## tetragonal Nb₅MoSi₂ [P-4m2, tetragonal]
PBEsol results
volume per atom: 15.8 Å³ per atom

## tetragonal Mg₄GaSn₅ [P4/mmm, tetragonal], +2% uniaxial strain parallel to [110]
r2SCAN results
volume per atom: 23.4 Å³ per atom

## triclinic Mg₂Zn₃S₂O₃ [P1, triclinic]
HSE06 results
calculated lowest direct bandgap: 2.961 eV

## ScPd6Bi [P4/mmm]
HSE06 results
electronic density of states near the Fermi level (within about 0.2 eV): 0.257 states/eV per atom

## rhombohedral Mg₂Sn₅S₅Se₂ [R3m, rhombohedral]
SCAN results
electronic density of states near the Fermi level (within about 0.4 eV): 0.053 states/eV per atom

## rhombohedral Sr₂AgO₂Br [R-3m, rhombohedral]
WC results
E_f: -2.05 eV per atom

## orthorhombic PtNiCuAl [Pmmm, orthorhombic]
PET-OMat-S (machine-learned potential) results
remark: without LO-TO splitting
highest phonon wavenumber at q = 0 (without LO–TO splitting): 290 cm-1

## rhombohedral Cd₄SnSe₅ [R-3m, rhombohedral]
PBEsol results
volume per atom: 23.1 Å³ per atom

## CaNiSi2 [P63/mmc]
PET-OMat-S (machine-learned potential) results
E_f: -0.56 eV per atom

## rhombohedral Nb₄W₂CoPt [R-3m, rhombohedral]
MACE-MPA-0 (machine-learned potential) results
bulk modulus: 221 GPa

## orthorhombic ordered YSc₀.₅In₀.₅N₂ [Pmm2, orthorhombic]
PET-OMat-S (machine-learned potential) results
energy relative to the Pmmm ordering: -15.24 meV atom⁻¹

## orthorhombic Mg₃CoO₄ [Cmmm, orthorhombic]
WC results
net spin moment: 0.37 μB per atom

## monoclinic NaHSe [P2₁/m, monoclinic], +0.75% shear, axes [001] and [010]
GLLB-SC results
directional harmonic mean hole mass ⟨1/m_h*⟩⁻¹: 0.857 m_0

## Fe [Fm-3m], +1.5% uniaxial strain along [111]
r2SCAN results
remark: doubtful
volume per atom: 12.4 Å³ per atom
measured: unstrained Fe (Fm-3m): volume 11.58 Å³/atom (diffraction)

## tetragonal LaPdAuSn₂ [P4/nmm, tetragonal], +1.5% uniaxial strain parallel to [110]
r2SCAN results
a-axis lattice constant: 4.693 Å
lattice parameter c: 10.71 Å
D_calc: 9.568 g/cm3
avg. NN distance r_NN: 2.821 Å
shortest bond length from Pd to its first coordination sphere: 2.587 Å
longest center-to-vertex distance in the Pd coordination polyhedron: 2.675 Å

## MgAgP [P4/nmm]
PBEsol results
isotropic shear modulus μ (Hill approximation): 36.00 GPa
Hill Young's modulus E_H: 95.05 GPa
elastic tensor component C11: 138.6 GPa
elastic tensor component C12: 45.57 GPa
elastic tensor component C13: 71.74 GPa
elastic tensor component C33: 141.8 GPa